At the HSE06 level, Sc2TiNbGe2 in P-4m2 (remark: without LO-TO splitting) shows a highest optical phonon frequency at Γ of 314 1/cm.

According to PBEsol, tetragonal HfMoCu in P4/nmm (remark: without LO-TO splitting) has a highest optical phonon frequency at Γ of 278 1/cm.

According to MACE-MPA-0 (machine-learned potential), orthorhombic VWRhNi in Pmmm (on the lattice of VWRhPt) (remark: without LO-TO splitting) has a highest optical phonon frequency at Γ of 183 1/cm.

At the PBEsol level, YAgIn5 in P4/mmm (remark: without LO-TO splitting) shows a highest optical phonon frequency at Γ of 166 1/cm.

At the MACE-MPA-0 (machine-learned potential) level, tetragonal Ti4Fe in I4/m (at 6 GPa) (remark: without LO-TO splitting) shows a highest optical phonon frequency at Γ of 250 1/cm.

According to PET-MAD-S 1.6 (machine-learned potential), hexagonal SrPt2Zn3 in P6/mmm (+1.12% shear strain between [11-20] and [1-100]) (remark: without LO-TO splitting) has a highest optical phonon frequency at Γ of 227 1/cm.

According to HSE06, SrCaCdGa in F-43m (remark: without LO-TO splitting) has a highest optical phonon frequency at Γ of 155 1/cm.

At the PBEsol level, orthorhombic CdZn3Se3Te in Pmm2 (+2.4% uniaxial strain along [010]) (remark: without LO-TO splitting) shows a highest optical phonon frequency at Γ of 215 1/cm.

At the PET-OMat-S (machine-learned potential) level, rhombohedral NaLaSSe in R3m (remark: without LO-TO splitting) shows a highest optical phonon frequency at Γ of 214 1/cm.

At the PET-OMat-S (machine-learned potential) level, tetragonal ordered Cs1.5Rb0.5Te in P-4m2 (-1.5% biaxial strain in the (001) plane) (remark: without LO-TO splitting) shows a highest optical phonon frequency at Γ of 76 1/cm.

At the r2SCAN level, CaB2SiO6 in R-3 (+2% biaxial strain in the (11-20) plane, other dimensions held) (remark: without LO-TO splitting) shows a highest optical phonon frequency at Γ of 1243 1/cm.

At the PBEsol level, trigonal SrCa2As2 in P-3m1 (+1.2% biaxial strain in the (0001) plane) (remark: without LO-TO splitting) shows a highest optical phonon frequency at Γ of 209 1/cm.

According to HSE06, monoclinic Pd2Pt2Al in C2/m (remark: without LO-TO splitting) has a highest optical phonon frequency at Γ of 225 1/cm.

In the lab, SrRu2O6 (P-31m) shows a highest zone-centre phonon of 632.5 cm⁻¹ (layered hexagonal, Ru honeycomb, powder, 300 K, polarized Raman). At the PBEsol level, trigonal SrRu2O6 in P-31m (remark: without LO-TO splitting) shows a highest optical phonon frequency at Γ of 652 1/cm.

According to r2SCAN, rhombohedral ScAlO3 in R3c (remark: without LO-TO splitting) has a highest optical phonon frequency at Γ of 724 1/cm.

At the r2SCAN level, BiSO in I4/mmm (remark: without LO-TO splitting) shows a highest optical phonon frequency at Γ of 518 1/cm.

At the PBEsol level, Rb4KH5 in R-3m (remark: without LO-TO splitting) shows a highest optical phonon frequency at Γ of 739 1/cm.

According to PBEsol, orthorhombic MgHgBeS3 in Imm2 (-3% biaxial strain in the (001) plane) (remark: without LO-TO splitting) has a highest optical phonon frequency at Γ of 555 1/cm.

According to r2SCAN+D3(BJ), monoclinic CsRbAlInO4 in P2/m (remark: without LO-TO splitting) has a highest optical phonon frequency at Γ of 547 1/cm.

According to MACE-MPA-0+D3(BJ) (machine-learned potential), ZrTiBr8 in P2 (remark: without LO-TO splitting) has a highest optical phonon frequency at Γ of 329 1/cm.

At the HSE06 level, rhombohedral RbOsF6 in R-3 (on the lattice of KOsF6) (remark: without LO-TO splitting) shows a highest optical phonon frequency at Γ of 699 1/cm.

According to PBEsol, trigonal LiHgBiF6 in P3 (+1% uniaxial strain along [0001]) (remark: without LO-TO splitting) has a highest optical phonon frequency at Γ of 405 1/cm.

According to PBEsol, orthorhombic Y2AlSi2 in Immm (-0.5% biaxial strain in the (001) plane) (remark: without LO-TO splitting) has a highest optical phonon frequency at Γ of 381 1/cm.

According to r2SCAN, LiFeSeS in I212121 (remark: not the ground state; doubtful; without LO-TO splitting) has a highest optical phonon frequency at Γ of 471 1/cm.